Simulation summary

LiV3I8 (R-3m)
functional: hybrid DFT (HSE06)
magnitude of the largest V magnetic moment within atomic spheres: 2.79 μ_B

trigonal SrMn₂O₆ (P-31m)
functional: hybrid DFT (HSE06)
magnitude of the largest Mn magnetic moment within atomic spheres: 2.54 μ_B
magnitude of the largest O magnetic moment within atomic spheres: 0.60 μ_B

rhombohedral SrAgF₆ (R-3m)
functional: hybrid DFT (HSE06)
magnitude of the largest Ag magnetic moment within atomic spheres: 0.45 μ_B

rhombohedral Ti₄SnSe₈ (R-3m)
functional: hybrid DFT (HSE06)
magnitude of the largest Ti magnetic moment within atomic spheres: 0.86 μ_B

trigonal Rb₃Cu₂VCl₉ (P-3m1)
functional: hybrid DFT (HSE06)
magnitude of the largest V magnetic moment within atomic spheres: 1.86 μ_B
magnitude of the largest Cu magnetic moment within atomic spheres: 0.35 μ_B
magnitude of the largest Cl magnetic moment within atomic spheres: 0.13 μ_B

La5S8 (I-4)
functional: hybrid DFT (HSE06)
magnitude of the largest S magnetic moment within atomic spheres: 0.36 μ_B

Mg2ScI6 (P-1)
functional: hybrid DFT (HSE06)
magnitude of the largest Sc magnetic moment within atomic spheres: 0.72 μ_B

cubic La₂Rh₂O₇ (Fd-3m)
functional: hybrid DFT (HSE06)
magnitude of the largest Rh magnetic moment within atomic spheres: 0.65 μ_B

Na4PaO5 (I4/m)
functional: hybrid DFT (HSE06)
magnitude of the largest O magnetic moment within atomic spheres: 0.35 μ_B
magnitude of the largest Pa magnetic moment within atomic spheres: 0.10 μ_B

monoclinic TlCe₄S₈ (C2/m)
functional: hybrid DFT (HSE06)
magnitude of the largest Ce magnetic moment within atomic spheres: 0.99 μ_B

Fr2N2Br (C2/m)
functional: hybrid DFT (HSE06)
magnitude of the largest N magnetic moment within atomic spheres: 0.14 μ_B

Na3Fe2Br8 (C2/m)
functional: hybrid DFT (HSE06)
magnitude of the largest Fe magnetic moment within atomic spheres: 4.05 μ_B
magnitude of the largest Br magnetic moment within atomic spheres: 0.16 μ_B

trigonal K₃AgCu₂Br₈ (P-3m1)
functional: hybrid DFT (HSE06)
magnitude of the largest Cu magnetic moment within atomic spheres: 0.55 μ_B

rhombohedral BaFeF₆ (R-3m)
functional: hybrid DFT (HSE06)
magnitude of the largest Fe magnetic moment within atomic spheres: 3.38 μ_B
magnitude of the largest F magnetic moment within atomic spheres: 0.11 μ_B

cubic Cs₂TlF₆ (Fm-3m)
functional: hybrid DFT (HSE06)
magnitude of the largest F magnetic moment within atomic spheres: 0.25 μ_B
magnitude of the largest Tl magnetic moment within atomic spheres: 0.10 μ_B

monoclinic NaTeCl₆ (C2/m)
functional: hybrid DFT (HSE06)
magnitude of the largest Cl magnetic moment within atomic spheres: 0.12 μ_B
magnitude of the largest Te magnetic moment within atomic spheres: 0.12 μ_B

monoclinic Mn₂FeO₄ (C2/c)
functional: hybrid DFT (HSE06)
magnitude of the largest Mn magnetic moment within atomic spheres: 4.02 μ_B
magnitude of the largest Fe magnetic moment within atomic spheres: 3.99 μ_B
magnitude of the largest O magnetic moment within atomic spheres: 0.16 μ_B
experimental value: Mn2FeO4 (alloy, I41/amd): ordered moment = 4.65 μB (for Mn, 10 K, neutron powder diffraction)

rhombohedral Tl₂PbNp₃O₁₂ (R-3m)
functional: hybrid DFT (HSE06)
magnitude of the largest Np magnetic moment within atomic spheres: 0.94 μ_B

tetragonal La₂PdO₅ (I4/m)
functional: hybrid DFT (HSE06)
magnitude of the largest Pd magnetic moment within atomic spheres: 0.75 μ_B
magnitude of the largest O magnetic moment within atomic spheres: 0.34 μ_B

tetragonal Rb₂MgCrF₆ (I4/mmm)
functional: hybrid DFT (HSE06)
magnitude of the largest Cr magnetic moment within atomic spheres: 3.15 μ_B

cubic Rb₂NaCdF₆ (Fm-3m)
functional: hybrid DFT (HSE06)
magnitude of the largest Cd magnetic moment within atomic spheres: 0.22 μ_B
magnitude of the largest F magnetic moment within atomic spheres: 0.14 μ_B

orthorhombic CoAlF₅ (Immm)
functional: hybrid DFT (HSE06)
magnitude of the largest Co magnetic moment within atomic spheres: 2.62 μ_B

rhombohedral CuMn₃O₈ (R-3m)
functional: hybrid DFT (HSE06)
magnitude of the largest Mn magnetic moment within atomic spheres: 2.82 μ_B
magnitude of the largest Cu magnetic moment within atomic spheres: 0.57 μ_B
magnitude of the largest O magnetic moment within atomic spheres: 0.21 μ_B

PbBi6O12 (R-3)
functional: hybrid DFT (HSE06)
magnitude of the largest O magnetic moment within atomic spheres: 0.19 μ_B

cubic Ba₄Sc₃UO₁₂ (Im-3m)
functional: hybrid DFT (HSE06)
magnitude of the largest O magnetic moment within atomic spheres: 0.25 μ_B

rhombohedral Pt₃GaO₈ (R-3m)
functional: hybrid DFT (HSE06)
magnitude of the largest Pt magnetic moment within atomic spheres: 0.20 μ_B
magnitude of the largest O magnetic moment within atomic spheres: 0.14 μ_B

rhombohedral Li₃CdF₆ (R3)
functional: hybrid DFT (HSE06)
magnitude of the largest Cd magnetic moment within atomic spheres: 0.20 μ_B
magnitude of the largest F magnetic moment within atomic spheres: 0.16 μ_B

cubic Ba₂CaPdO₆ (Fm-3m)
functional: hybrid DFT (HSE06)
magnitude of the largest Pd magnetic moment within atomic spheres: 0.49 μ_B
magnitude of the largest O magnetic moment within atomic spheres: 0.30 μ_B

trigonal SrBiTeO₆ (P-31c)
functional: hybrid DFT (HSE06)
magnitude of the largest Bi magnetic moment within atomic spheres: 0.14 μ_B
magnitude of the largest O magnetic moment within atomic spheres: 0.12 μ_B

monoclinic NaTl₃V₂Cl₉ (C2/m)
functional: hybrid DFT (HSE06)
magnitude of the largest V magnetic moment within atomic spheres: 2.49 μ_B

Cs2RbCdF6 (Fm-3m)
functional: hybrid DFT (HSE06)
magnitude of the largest Cd magnetic moment within atomic spheres: 0.22 μ_B
magnitude of the largest F magnetic moment within atomic spheres: 0.14 μ_B

trigonal Ba₃MgPt₂O₉ (P-3m1)
functional: hybrid DFT (HSE06)
magnitude of the largest Pt magnetic moment within atomic spheres: 0.39 μ_B
magnitude of the largest O magnetic moment within atomic spheres: 0.16 μ_B